chalcopyrite AgInS2 (I-42d): theory against experiment

Volume. Calculations give 23.85 Å³/atom with HSEsol, 25.23 Å³/atom with optB88-vdW, 25.23 Å³/atom with GGA-PBE, 24.81 Å³/atom with HSE, 24.62 Å³/atom with PET-MAD-S 1.6 (machine-learned potential), 23.31 Å³/atom with DFT-LDA, 24.27 Å³/atom with TM, 24.31 Å³/atom with r²SCAN+D4, 24.62 Å³/atom with r²SCAN, 23.85 Å³/atom with GGA-PBEsol, 24.1 Å³/atom with OFR2, 24.76 Å³/atom with PBE0, 24.22 Å³/atom with r²SCAN+D3(BJ) and 25.43 Å³/atom with rVV10. Measurements give 24.16 Å³/atom (diffraction).

Band gap. Calculations give 0.45 eV with RPBE, 0.81 eV with r²SCAN, 0.81 eV with r²SCAN+D4, 1.42 eV with r²SCANh, on the r²SCAN structure, 1.38 eV with GW (G₀W₀@r²SCAN), 1.49 eV with HSE, 1.73 eV with DD-r²SCANH with spin-orbit coupling, on the r²SCAN structure, 1.29 eV with HLE17, on the r²SCAN structure, 0.84 eV with r²SCAN+D3(BJ), 1.38 eV with mBJ, 2.17 eV with PBE0, 0.34 eV with GGA-PBE, 1.21 eV with TPSSh and 0.19 eV with DFT-LDA. In the lab it is 1.87 eV (tetragonal chalcopyrite) and 1.9 eV (chalcopyrite).

Electron mobility at 300 K. Calculations give 485.7 cm²/(V s) with PBEsol on HSE06 bands + SOC. In the lab it is 150 cm²/(V s) (chalcopyrite, 4e+15 carriers per cm³, 298 K, n-type, annealed under minimum S or Se pressure) and 64 cm²/(V s) (single crystal, 4e+15 carriers per cm³, 295 K, Hall mobility, Hall effect).